Crystal, Symmetry, Case, Theory, Remark, Result, experiment
CsRbLa2O4, P-6m2, -2% uniaxial strain along [1-100], hybrid DFT (HSE06), -, theoretical E_g 4.4 eV, -
TlPbI₂Br, Pmmm, at 1.5 GPa, DFT (PBEsol), -, atomic volume 38 Å3/atom, -
La₂Au₃Al₄Ge, P4̄m2, -, DFT (PBEsol), -, atomic volume 20 Å3/atom, -
Sn2Cu5S7, C2, +2.4% biaxial strain in the (100) plane, WC, -, atomic volume 20 Å3/atom, "unstrained Sn2Cu5S7 (C2): volume = 19.59 Å³/atom (293 K, diffraction)"
K₂TlAs, Amm2, -, hybrid DFT (HSE06), -, theoretical E_g 0.4 eV, -
CdZrSi₂O₇, C2, -, optB86b-vdW, doubtful: it includes the strain energy of another functional's geometry, formation enthalpy -2.9 eV/atom, -
Li₂SiWO₆, R3̄, R-3 order with 100% unlike pairs, DFT (PBEsol), -, formation enthalpy -2.4 eV/atom, -
KCdFBrCl, Pm, Pm order with 43% unlike pairs, AM05, doubtful: it includes the strain energy of another functional's geometry, configurational energy relative to the ordered Pm structure containing 57% unlike pairs 0.628 meV per atom, -